First-principles data

formula & space group & system & experimental value & theory & remark & result \\
\hline
ilmenite-type LiNbO3 & R-3 & - & LiNbO3 (hexagonal, R3c): formation enthalpy = -1365.2 kJ/mol (298 K) & r2SCAN+rVV10 & - & ΔH_f -2.80 eV/atom \\
potassium hexachloroniobate(V) & P2_1 & - & - & PBE0 & - & calculated largest energy gap near the Fermi level 4.111 eV; calculated energy separation between the highest filled and lowest empty states 4.111 eV \\
Cu4NbTi (110) surface & Amm2 & 7.7 Å film & - & PBEsol & - & mean density of states in a window of roughly ±0.2 eV centred on E_F 0.780 states/eV per atom \\
AsAuCu2S3Se & Cm & - & - & PBE & - & S–neighbour distance averaged over the 4 closest atoms 2.359 Å; Se–neighbour distance averaged over the 4 closest atoms 2.513 Å \\
GaGe2SbTe5 & P3m1 & neutral Sb-on-Te antisite defect (Sb(Te)) (next to 3 Ga), 36-atom cell & - & LDA & - & mean density of states in a window of roughly ±0.4 eV centred on E_F 0.340 states/eV per atom \\
ordered MoS1.5Se0.5 & P3m1 & neutral S vacancy (V(S)) (site 2 of 3), 24-atom cell, from the pure elements & - & LDA & doubtful: it includes the strain energy of another functional's geometry & E_f 3.64 eV \\
Ga2NiZn (10-10) surface & P-3m1 & 10.0 Å film & - & MACE-MPA-0 (machine-learned potential) & - & surface energy per unit area 0.76 J/m^2 \\
N2TiW (10-10) surface & P-3m1 & 7.4 Å film & - & SevenNet-l3i5 (machine-learned potential) & - & surface energy per unit area 1.68 J/m^2 \\
wurtzite cadmium(II) sulfide & P6_3mc & P substituting for S (P(S)), under +0.75% of biaxial strain in the (0001) plane, 1 in 18 & - & PBE & doubtful & total spin magnetic moment of the cell 0.250 μ_B; max. atomic spin moment m_s 0.065 μ_B \\
yttrium oxytelluride & I4/mmm & - & - & PBEsol & - & cell volume per atom 18.6 Å^3/atom \\
Mg2S3Te3Zn4 (010) surface & Cm & 12.4 Å film & - & PBEsol & - & ionization potential 5.46 eV \\
Mg4ZnO5 & R-3m & Cd substituting for Mg (site 2 of 2), 1 in 16 & - & PBEsol & - & unit cell dimension a 3.011 Å; unit-cell edge length c 36.81 Å; doped-site bond distance d_avg, averaged over the 6 nearest neighbours 2.238 Å; relative change in volume per atom 2.305 % \\
Mo4ReS10 & Cm & isolated sheet, 2 layers & - & r2SCAN & - & E_vac − E_F 4.32 eV \\
Cd3In (10-10) surface & R-3m & 4.8 Å film & - & r2SCAN & - & E_vac − E_F 3.89 eV \\
MoSe2Te2Ti & P3m1 & neutral Ti vacancy (V(Ti)), 24-atom cell, from the pure elements & - & PET-OMAD-S (machine-learned potential) & doubtful: it includes the strain energy of another functional's geometry & E_f 3.20 eV \\
As2I2MoTa & Cm & isolated sheet, 1 layer & - & PBE+D3(BJ) & - & average nearest-neighbor distance 2.638 Å; thickness between the outermost atoms 3.544 Å; unit cell dimension a 3.505 Å; unit-cell parameter b 6.089 Å \\
tetragonal zirconium oxysulfide (100) surface & P4/nmm & 9.0 Å film & - & rSCAN & doubtful: it includes the strain energy of another functional's geometry & surface energy per unit area 0.99 J/m^2 \\
C3N3Nb3Ta2W & P31m & - & - & r2SCAN & - & mean density of states in a window of roughly ±0.4 eV centred on E_F 0.351 states/eV per atom \\
alpha-quartz SiO2 & P3221 & (0001) surface, 7.3 Å film & SiO2 (quartz, P3121): mean surface energy = 0.78 J/m² (powder) & r2SCAN & - & surface energy per unit area 2.57 J/m^2 \\
Al4PdZn & R-3m & - & - & TPSS & - & mean density of states in a window of roughly ±0.4 eV centred on E_F 0.301 states/eV per atom \\
zinc-blende hafnium monocarbide & F-43m & Ga substituting for Hf (Ga(Hf)), 1 in 16 & - & PBE & - & unit cell dimension a 5.021 Å; doped-site bond distance d_avg, averaged over the 4 nearest neighbours 2.142 Å; relative change in volume per atom -1.116 % \\
A15 niobium-germanium & - & - & volume = 17.25 Å³/atom (diffraction) & PW91 & - & cell volume per atom 17.3 Å^3/atom \\
C2HfNb (11-20) surface & R-3m & 6.4 Å film & - & PBEsol & - & E_vac − E_F 3.77 eV \\
AlIn2N6Sc3 & P31m & neutral Al-on-In antisite defect (Al(In)), 36-atom cell & - & r2SCAN+D3(BJ) & - & calculated largest energy gap near the Fermi level 2.127 eV; calculated energy separation between the highest filled and lowest empty states 2.127 eV \\
N6Sc5Y & C2/m & - & - & r2SCAN & - & calculated energy gap 0.38 eV \\
CSi3 & P3m1 & P substituting for C (site 1 of 2), 1 in 8 & - & PBE & - & substitution energy E_sub -0.38 eV \\
ordered Ge0.25Si0.75 & P3m1 & neutral Si vacancy (V(Si)) (next to 1 Ge and 3 Si), 72-atom cell & - & r2SCAN+rVV10 & - & calculated energy separation between the highest filled and lowest empty states 0.000 eV \\
AlAsGa2Sb2 & P3m1 & - & - & r2SCAN & - & unit cell dimension a 4.249 Å; unit-cell edge length c 10.38 Å; volumetric mass density 4.961 g cm⁻³; average nearest-neighbor distance 2.560 Å; minimum nearest-neighbour distance 2.460 Å \\
CuMn (10-10) surface & R-3m & 4.2 Å film & - & PBEsol & doubtful & surface energy per unit area 2.52 J/m^2 \\
NO2SrTa (010) surface & Pmc2_1 & 17.2 Å film & - & PBEsol & - & average nearest-neighbor distance 2.043 Å; slab thickness between the outermost nuclei 16.32 Å; minimum nearest-neighbour distance 1.787 Å \\
FeMnSe2 & P-3m1 & - & - & PBE & - & cell volume per atom 16.6 Å^3/atom \\
zinc-blende Si0.5Ge0.5 (110) surface & - & 7.8 Å film, hydrogen-capped & - & PW91 & - & calculated E_g (direct) 1.254 eV \\